Computed values

- Pt2Si3 in #194: r²SCAN lattice constant a 3.908 Å, unit cell dimension c 12.02 Å [observed: Pt2Si3 (P63/mmc): a = 3.841, c = 11.924 Å (film, X-ray diffraction)]
- Pt3S2Se2Te2 in #8: HSE calculated bandgap 0.00 eV
- YFBr2, neutral Br-site vacancy in a sheet, 36-atom supercell: GGA-PBEsol electron affinity 3.68 eV
- Na3CrH6 in R-3: GGA-PBEsol largest on-site spin moment 2.192 μ_B
- ZnPdYGe2 in #119, Sb substitutional on Ge, 1 of 10 replaced: HSE D(E) averaged from about 0.4 eV below to about 0.4 eV above EF 0.173 states/eV per atom
- Pd6La2B in #164, neutral B self-interstitial, 27-atom supercell: vdW-DF-cx D(E) averaged from about 0.4 eV below to about 0.4 eV above EF 0.307 states/eV per atom
- Cu3Nb4 in #65, Hf substitutional on Nb (15-fold site), 1 of 16 replaced: r²SCAN substitution energy E_sub -0.37 eV
- Pt4ZrHfSc2La2 in #21: GGA-PBEsol calculated bandgap 0.00 eV
- Ta12V in R-3m: r²SCAN lattice constant a 5.397 Å, unit cell dimension c 28.08 Å
- In7Pd3 in #229, Sn substitutional on In (4-fold site), 1 of 28 replaced: r2SCAN-L D(E) averaged from about 0.4 eV below to about 0.4 eV above EF 0.236 states/eV per atom
- MoCr15Ta8 in #166: HISS D(E) averaged from about 0.4 eV below to about 0.4 eV above EF 0.522 states/eV per atom
- Pb2ZnCdCs4 in #12, Hg substitutional on Zn, 1 of 4 replaced: PET-MAD-S 1.6 (machine-learned potential) substitution energy E_sub -0.34 eV
- Hg3STe2 in #36: HISS calculated bandgap 0.41 eV
- (010)-oriented AlNi2Pt3 surface in #65, 17.4 Å thin film: r²SCAN D(E) averaged from about 0.2 eV below to about 0.2 eV above EF 0.779 states/eV per atom, spin polarization ratio near the Fermi energy -60.33 %, largest on-site spin moment 1.167 μ_B
- KAt in Fm-3m, neutral H interstitial, 32-atom cell: DD-RSH-CAM calculated max. energy gap near EF 4.386 eV, calculated energy separation between the highest filled and lowest empty states 4.386 eV, total spin moment per cell 1 μ_B
- CaNi4Ge6 in I-42m: HSE calculated bandgap 0.00 eV
- Au2Cs3I in #123: r²SCAN lattice constant a 4.413 Å, unit cell dimension c 13.13 Å
- (101)-oriented Zn4AgSr5 surface in #123, 14.9 Å thin film: GGA-PBEsol surface energy γ 0.75 J m-2
- RhInF6 in #12: optB88-vdW calculated smallest direct gap 1.692 eV
- RuCr3VMn3 in #47: SevenNet-l3i5 (machine-learned potential) formation energy -0.04 eV atom⁻¹
- Y5Si3 in P63/mcm: r2SCAN+SOC D(E) averaged from about 0.4 eV below to about 0.4 eV above EF 0.562 states/eV per atom
- (110)-oriented InNiPtHf surface in #216, 9.0 Å thin film: HSE (remark: doubtful: it includes the strain energy of another functional's geometry) surface energy γ 1.52 J m-2
- SnNa2Cl4 in #65: HSE formation energy -1.50 eV atom⁻¹
- (11-20)-oriented BiNiTe surface in #156, 8.0 Å thin film: r²SCAN workfunction 4.53 eV